SnCSi2O8 (Immm, no. 71) | GGA-PBE (remark: without LO-TO splitting) | highest-frequency Γ mode without LO–TO splitting: 922 1/cm
Mg6SnP (Amm2, no. 38) | PET-OMat-S (machine-learned potential) (remark: without LO-TO splitting) | highest-frequency Γ mode without LO–TO splitting: 305 1/cm
LaYSc2O6 (P-3m1, no. 164) | MACE-MPA-0 (machine-learned potential) (remark: without LO-TO splitting) | highest-frequency Γ mode without LO–TO splitting: 676 1/cm
Al2SeS (P-6m2, no. 187) | PET-OMat-S+D3(BJ) (machine-learned potential) (remark: without LO-TO splitting) | highest-frequency Γ mode without LO–TO splitting: 471 1/cm
In3GaAl2Sb6 (P-4m2, no. 115), -1% biaxial strain in the (001) plane | MACE-MPA-0 (machine-learned potential) (remark: without LO-TO splitting) | highest-frequency Γ mode without LO–TO splitting: 287 1/cm
Mg2TeSe (P-6m2, no. 187) | PET-OMat-S (machine-learned potential) (remark: without LO-TO splitting) | highest-frequency Γ mode without LO–TO splitting: 327 1/cm
CdMgSSe (P3m1, no. 156) | GGA-PBE (remark: without LO-TO splitting) | highest-frequency Γ mode without LO–TO splitting: 295 1/cm
MgHfS3 (P4mm, no. 99) | GGA-PBEsol (remark: without LO-TO splitting) | highest-frequency Γ mode without LO–TO splitting: 402 1/cm
Cs2BiPb3 (R-3m, no. 166) | revPBE (remark: without LO-TO splitting) | highest-frequency Γ mode without LO–TO splitting: 70 1/cm
InBAsSb (Pmm2, no. 25) | GGA-PBE (remark: without LO-TO splitting) | highest-frequency Γ mode without LO–TO splitting: 599 1/cm
Ga4Al2P3As3 (Cm, no. 8) | GFN1-xTB (tight binding) (remark: without LO-TO splitting) | highest-frequency Γ mode without LO–TO splitting: 392 1/cm
tetra-auricupride (AuCu), +1% biaxial strain in the (001) plane | EAM (force field) (remark: without LO-TO splitting) | highest-frequency Γ mode without LO–TO splitting: 198 1/cm
Li12TeMoN8 (P-4m2, no. 115) | PET-OMat-S (machine-learned potential) (remark: without LO-TO splitting) | highest-frequency Γ mode without LO–TO splitting: 842 1/cm
MgCdSTe (R3m, no. 160), +1% biaxial strain in the (11-20) plane | GGA-PBE (remark: without LO-TO splitting) | highest-frequency Γ mode without LO–TO splitting: 254 1/cm
CaMgNH (I-4m2, no. 119) | PET-MAD-S 1.6 (machine-learned potential) (remark: without LO-TO splitting) | highest-frequency Γ mode without LO–TO splitting: 1039 1/cm
GaBP2 (P-6m2, no. 187) | rVV10 (remark: without LO-TO splitting) | highest-frequency Γ mode without LO–TO splitting: 585 1/cm
rock-salt NbC | GGA-PBE (remark: without LO-TO splitting) | highest-frequency Γ mode without LO–TO splitting: 521 1/cm [observed: zone-centre TO phonon = 17 THz (zone-centre optical mode, TO and LO not distinguished)]
HfGeO4 (P-4m2, no. 115) | MACE-MPA-0 (machine-learned potential) (remark: without LO-TO splitting) | highest-frequency Γ mode without LO–TO splitting: 708 1/cm
Ga2TeSe (R3m, no. 160), +2% biaxial strain in the (0001) plane | SevenNet-0+D3(BJ) (machine-learned potential) (remark: without LO-TO splitting) | highest-frequency Γ mode without LO–TO splitting: 257 1/cm
tetradymite-type Sb2SeTe2, +3% uniaxial strain along [11-20], other dimensions held | PET-MAD-S 1.6+D3(BJ) (machine-learned potential) (remark: without LO-TO splitting) | highest-frequency Γ mode without LO–TO splitting: 181 1/cm [observed: unstrained Sb2SeTe2 (rhombohedral tetradymite-type, R-3m): highest zone-centre phonon = 168 cm⁻¹ (300 K, polarised micro-Raman)]
rock-salt TiN (Fm-3m, no. 225), +1% biaxial strain in the (110) plane | MEAM (force field) (remark: without LO-TO splitting) | highest-frequency Γ mode without LO–TO splitting: 544 1/cm
hcp Ir, at 5 GPa | LDA (remark: without LO-TO splitting) | highest-frequency Γ mode without LO–TO splitting: 217 1/cm
Sc3TiN4 (Pm-3m) | GGA-PBEsol (remark: without LO-TO splitting) | highest-frequency Γ mode without LO–TO splitting: 570 1/cm
zincite (ZnO), -0.75% uniaxial strain along [11-20] | PBE+D3 (remark: without LO-TO splitting) | highest-frequency Γ mode without LO–TO splitting: 528 1/cm [observed: unstrained ZnO (P63mc): highest zone-centre phonon = 551.7 cm⁻¹ (single crystal, 10 K, inelastic neutron scattering)]
Al2PAs (Cm, no. 8) | GFN1-xTB (tight binding) (remark: without LO-TO splitting) | highest-frequency Γ mode without LO–TO splitting: 403 1/cm
ScInN2 (R-3m, no. 166), -1.2% biaxial strain in the (0001) plane | PET-OMat-S (machine-learned potential) (remark: without LO-TO splitting) | highest-frequency Γ mode without LO–TO splitting: 558 1/cm
AgMo3 (Cmmm, no. 65) | GGA-PBE (remark: without LO-TO splitting) | highest-frequency Γ mode without LO–TO splitting: 243 1/cm
NbWS4 (P-6m2, no. 187), +0.5% biaxial strain in the (0001) plane | PBE+D3(BJ) (remark: without LO-TO splitting) | highest-frequency Γ mode without LO–TO splitting: 415 1/cm
Y5InN6 (C2/m) | PET-OMat-S (machine-learned potential) (remark: without LO-TO splitting) | highest-frequency Γ mode without LO–TO splitting: 545 1/cm
KTaO3 (Pm-3m, no. 221), -3% biaxial strain in the (001) plane, other dimensions held | r²SCAN (remark: without LO-TO splitting) | highest-frequency Γ mode without LO–TO splitting: 656 1/cm [observed: unstrained KTaO3 (Pm-3m): highest zone-centre phonon = 543 cm⁻¹ (powder, 300 K, infrared reflectivity)]
La2CoSiO6 (P4/mmm, no. 123) | PET-OMat-S (machine-learned potential) (remark: without LO-TO splitting) | highest-frequency Γ mode without LO–TO splitting: 828 1/cm
wurtzite AlAs (P63mc, no. 186), +1.5% uniaxial strain along [1-100] | CHGNet 0.3.0 (machine-learned potential) (remark: without LO-TO splitting) | highest-frequency Γ mode without LO–TO splitting: 221 1/cm [observed: unstrained AlAs (zinc blende, F-43m): highest zone-centre phonon = 363 cm⁻¹ (Raman)]